DFT results

Calculations on Sr2TiMnO6 (space group Fm-3m) ((001) plane strained biaxially by -1.2%) with LDA (remark: doubtful: the cell may not be fully relaxed) yield a theoretical electronic band gap of 0.3 eV.
Calculations on BrF3 (bromine trifluoride) (space group Cmc21) ((001) plane strained biaxially by -0.5%) with HSE06@PBE yield a theoretical electronic band gap of 3.8 eV.
With r2SCAN, we obtain for alpha-quartz silicon dioxide a theoretical electronic band gap of 6.4 eV. When it is measured, the band gap is 9.0 eV (quartz, approximate).
With PBE+D3(BJ), we obtain for InGaCuO4 (space group R3m) a theoretical electronic band gap of 0.0 eV.
With BLYP, we obtain for K2VCS (space group P-6m2) a theoretical electronic band gap of 0.0 eV.
With r2SCAN, we obtain for GaAlO3 (space group R3c) (uniaxial strain ε = +1% along [1-100]) a theoretical electronic band gap of 4.6 eV. Experimentally, GaAlO3 (alloy, R-3c) has a band gap of 6.45 eV (film, XPS energy-loss onset).
With GW (G0W0@PBEsol), we obtain for ordered Sc0.5Al0.5N (space group P4/mmm) ((100) plane strained biaxially by +0.8%) a theoretical electronic band gap of 1.7 eV.
Calculations on La2Pd4Ga3Al3 (space group P6/mmm) ((10-10) plane strained biaxially by +2%) with PBEsol yield a theoretical electronic band gap of 0.0 eV.
With HSE06, we obtain for a nanosheet of HfZrTiSe6 (remark: doubtful: the step to a band edge, which was taken from another method's bands, may not hold here) a theoretical electronic band gap of 0.7 eV.
With PBEsol, we obtain for LaPt2Si (space group R-3m) (uniaxially strained by +2% along [11-20], zero transverse strain) a theoretical electronic band gap of 0.0 eV.
With LAK, we obtain for Ti4C3N (space group R-3m) ((0001) plane strained biaxially by -3%) a theoretical electronic band gap of 0.0 eV.
Calculations on HfMoO5 (space group Pm) ((001) plane strained biaxially by +1.5%) with PBE yield a theoretical electronic band gap of 0.7 eV.
Calculations on a nanosheet of ordered Mg0.5Cd0.5Cl2 (uniaxially strained in-plane by +4%, normal to a shortest lattice vector) with PBE+SOC yield a theoretical electronic band gap of 4.2 eV.
With LDA, we obtain for TlGeI3 (space group R3m) (-0.8% uniaxial strain along [0001]) a theoretical electronic band gap of 0.9 eV.
With PBEsol, we obtain for ThNi2 (space group P6/mmm) (same cell size and shape as ThCu2) a theoretical electronic band gap of 0.0 eV.
Calculations on Ti3ReS5Se3 (space group P3m1) with r2SCAN+D3(BJ)-ATM yield a theoretical electronic band gap of 0.0 eV.
With GW (G0W0@PBE), we obtain for galena (PbS) (space group Fm-3m) (+1.5% biaxial strain in the (001) plane, other dimensions held) a theoretical electronic band gap of 0.9 eV. Measurements on unstrained PbS (Fm-3m) find a band gap of 0.41 eV (direct).
Calculations on CdAl2SnO6 (space group P-3m1) with rev-vdW-DF2 yield a theoretical electronic band gap of 0.0 eV.
With LDA, we obtain for Zr6Al2CO (space group C2/m) (+1.2% biaxial strain in the (001) plane) a theoretical electronic band gap of 0.0 eV.
With PBE, we obtain for HfMoS5 (space group Pmn21) a theoretical electronic band gap of 0.0 eV.
With GW (G0W0@PBE), we obtain for zinc-blende Si0.5Ge0.5 a theoretical electronic band gap of 1.0 eV. Measurements on Si0.5Ge0.5 (alloy, amorphous) find an optical gap of 1.43 eV (film, hydrogenated a-Si,Ge:H, about 50 at.% Ge, magnetron sputtered, Tauc plot).
With GW (G0W0@PBE), we obtain for 3R-tungsten disulphide a theoretical electronic band gap of 1.3 eV. When WS2 (R3m) is measured, the optical gap is 2.07 eV (3R).
With PBEsol, we obtain for YSc4In3N8 (space group Pm) ((001) plane strained biaxially by -2%) a theoretical electronic band gap of 1.1 eV.
Calculations on Hf5CN4 (space group R-3m) (+2% uniaxial strain along [0001]) with PBE yield a theoretical electronic band gap of 0.0 eV.